According to PBEsol, manganous sulfide in R-3m (+1.6% (0001) biaxial strain, out-of-plane dimension fixed) has a net magnetic moment of 0.00 μB per atom.
According to PET-MAD-S 1.6 (machine-learned potential), InBBi2 in R3m has a formation energy of 0.54 eV per atom.
According to PBE, AgCuAl2 in P3m1 has a density of states within about 0.2 eV of the Fermi level of 0.272 states/eV per atom and a mean Fermi velocity of 8.629 10⁵ m/s.
According to LDA, FeCoNi in I4mm (under biaxial strain of -1% in the (100) plane) has a density of states within about 0.2 eV of the Fermi level of 1.239 states/eV per atom, a mean Fermi velocity of 2.493 10⁵ m/s, a spin polarisation near the Fermi level of -61.38 % and a largest spin moment on one atom of 2.419 μB.
According to HSE03, a sheet of In3GaS4 (+0.5% biaxial strain in its plane) (remark: doubtful) has an electron affinity of 4.21 eV.
According to SevenNet-l3i5 (machine-learned potential), Li2TaNbO6 in C2 (ε_[001] = +1%, uniaxial) has an energy relative to the unstrained cell of 0.323 meV/atom and a uniaxial stress, positive in tension of 0.834 GPa.
According to PBE, SrPbZr2O6 in Pmm2 (at 2.5 gigapascals) has a lattice constant a of 4.138 Å, a lattice constant b of 8.306 Å, a lattice constant c of 4.230 Å, a density of 6.547 g/cm³ and a mean distance to the nearest neighbour of 2.158 Å.
In experiments on In2Te5 (C2/c), the volume is 35.19 Å³/atom (diffraction). According to PBEsol, diindium pentatelluride in I4/m has a volume of 33.2 Å³ per atom.